Computed values

Task: estimate the MACE-MPA-0 (machine-learned potential) result for FeRu in P4/nmm, no. 129 (remark: without LO-TO splitting).
Answer: highest-frequency Γ mode without LO–TO splitting 246 cm-1

Q: What does DFT-LDA give for GaAlNP in P3m1 (remark: without LO-TO splitting)?
A: The highest-frequency Γ mode without LO–TO splitting is 556 cm-1.

Task: estimate the DFT (PBEsol) result for SrCN2 in R-3m (on the lattice of CaCN2) (remark: without LO-TO splitting).
Answer: highest-frequency Γ mode without LO–TO splitting 2167 cm-1

Q: What does DFT (PBE) give for PbSiGe2 in R3m (remark: without LO-TO splitting)?
A: The highest-frequency Γ mode without LO–TO splitting is 342 cm-1.

Task: estimate the DFT (PBEsol) result for rock-salt VC in Fm3̄m, no. 225 (remark: without LO-TO splitting).
Answer: highest-frequency Γ mode without LO–TO splitting 567 cm-1

Q: What does PET-OMAD-S (machine-learned potential) give for LaC₂ in I4/mmm, no. 139 (on the lattice of YC2) (remark: without LO-TO splitting)?
A: The highest-frequency Γ mode without LO–TO splitting is 1701 cm-1.

Task: estimate the SevenNet-l3i5 (machine-learned potential) result for Ru₂FeBi in Fm3̄m, no. 225 (remark: without LO-TO splitting).
Answer: highest-frequency Γ mode without LO–TO splitting 148 cm-1

Q: What does PET-OMat-S (machine-learned potential) give for PtCo₂Ge₆ in Immm, no. 71 (remark: without LO-TO splitting)?
A: The highest-frequency Γ mode without LO–TO splitting is 235 cm-1.

Task: estimate the PET-OMat-S (machine-learned potential) result for HfZrSi₃ in Cc, no. 9 (remark: without LO-TO splitting).
Answer: highest-frequency Γ mode without LO–TO splitting 371 cm-1

Q: What does PBE+D3(BJ) give for CdHgBr4 in P-4m2 (remark: without LO-TO splitting)?
A: The highest-frequency Γ mode without LO–TO splitting is 189 cm-1.

Q: What does DFT (PBE) give for rock-salt InN in Fm3̄m, no. 225 (remark: without LO-TO splitting)?
A: The highest-frequency Γ mode without LO–TO splitting is 245 cm-1.
Measurements on InN (F-43m) find a highest zone-centre phonon of 457 cm⁻¹ (film, Raman scattering).

Task: estimate the DFT (PBEsol) result for ordered Hg₀.₅Zn₀.₅Te in P3m1, no. 156 (on the lattice of CdZnTe2) (remark: without LO-TO splitting).
Answer: highest-frequency Γ mode without LO–TO splitting 174 cm-1